First-principles data

In the lab, AuTm (Pm-3m) shows a volume of 21.73 Å³/atom (diffraction). r2SCAN gives CsCl-type AuTm (Pm3̄m) a volume of 21.9 Å^3/atom.

PBEsol gives monoclinic Cu₂GeS₃ (Cc) a volume of 17.9 Å^3/atom.

Measurements on Rh2CuSn (Fm-3m) find a volume of 14.51 Å³/atom (diffraction). r2SCANh predicts that Heusler Rh2CuSn (Fm-3m) has a volume of 14.4 Å^3/atom.

When MnEuO3 (Pnma) is measured, the volume is 11.67 Å³/atom (diffraction). PBE0 gives perovskite MnEuO₃ a volume of 11.7 Å^3/atom.

Experimentally, Al3U (Pm-3m) has a volume of 19.23 Å³/atom (diffraction). rVV10 gives L12 Al₃U a volume of 19.7 Å^3/atom.

PBE+D3 gives wurtzite-derived Zn₂PN₃ a volume of 10.5 Å^3/atom.

In the lab, Gd (P63/mmc) shows a volume of 33.10 Å³/atom (diffraction). PBE gives hcp Gd (P6₃/mmc) a volume of 32.9 Å^3/atom.

When AgF (Fm-3m) is measured, the volume is 14.89 Å³/atom (diffraction). B3LYP gives rock-salt AgF a volume of 16.1 Å^3/atom.

Experimentally, InLa4SbS9 (P41212) has a volume of 24.90 Å³/atom (293 K, diffraction). r2SCAN0 predicts that InLa₄SbS₉ (P4₁2₁2) has a volume of 25.3 Å^3/atom.

As measured, Tl2TeBr6 (P4/mnc) has a volume of 33.10 Å³/atom (diffraction). r2SCAN-L gives Tl2TeBr6 (P4/mnc) a volume of 34.0 Å^3/atom.

LDA gives chalcopyrite AgFeSe2 (I-42d) a volume of 21.5 Å^3/atom.

In the lab, BaF2 (Fm-3m) shows a volume of 19.86 Å³/atom (diffraction). PBEsol, at 300 K with vibrations, on the crystal relaxed again in that predicts that cubic BaF2 (Fm-3m) has a volume of 19.7 Å^3/atom.